Calculations on RuO2 (P42/mnm) with r2SCAN (remark: without LO-TO splitting) yield a highest-frequency Γ mode without LO–TO splitting of 712 cm-1. As measured, RuO2 (P42/mnm) has a highest zone-centre phonon of 715 cm⁻¹ (rutile, B2g, highest of Raman-active modes only, Raman scattering).

Calculations on beta-cristobalite O₂Si (#122) with PBE yield a lattice parameter a of 5.042 Å, a c-axis length of 7.383 Å, a mass density of 2.127 g/cm^3, an average nearest-neighbor distance of 1.626 Å and a closest interatomic contact involving silicon of 1.626 Å. Experimentally, it has a = 5.07, c = 7.17 Å (β-cristobalite). Experimentally, O2Si (phase not stated) has a density of 2.66 g/cm³ (specific gravity).

Calculations on 2H-CuGaO2 (P63/mmc) (+3% biaxial strain in the (0001) plane) with PBE yield a CBM effective mass of 0.45 m₀.

With PBE+U, we obtain for La4Fe3O10 (I4/mmm) a computed E_g sampled on the k-grid (possibly larger than the full-zone gap, set to 0 when less than 0.1 eV) of 0.00 eV.

With r2SCAN+D4, we obtain for Hg3S2Se (C2) a computed direct band gap of 1.125 eV.

Calculations on ordered Cd₀.₅Hg₀.₅S (#156) (uniaxial strain ∥ [0001]: +2%, transverse dimensions constant) with PBE yield a computed direct band gap of 0.316 eV.

Calculations on ordered Sn₀.₅Ge₀.₅ (#44) (+3.6% axial strain in the [010] direction) with PBEsol yield an atomic volume of 29.1 Å³/atom.

With PBE+D3(BJ), we obtain for PtS₂Se₂Sn (#10) (remark: without LO-TO splitting) a highest-frequency Γ mode without LO–TO splitting of 301 cm-1.

Calculations on Si3GeO8 (C2) with MACE-MPA-0 (machine-learned potential) yield an atomic volume of 15.7 Å³/atom.

With PBEsol, we obtain for Ag₅Ba (#191) (+1.6% equibiaxial strain in (0001)) an atomic volume of 21.9 Å³/atom. In experiments on unstrained Ag5Ba (P6/mmm), the volume is 22.42 Å³/atom (diffraction).

With MACE-MPA-0+D3(BJ) (machine-learned potential), we obtain for Hf₂SSe₅Zr (#156) (+1.6% (0001) biaxial strain, out-of-plane dimension fixed) a frequency of the lowest Γ-point optical mode (negative values denote imaginary frequencies) of 16.33 cm-1.

With r2SCAN+D3(BJ), we obtain for Al₂AsBi₂In (#8) (with the lattice vectors of InAl₂AsSb₂) a computed direct band gap of 0.166 eV.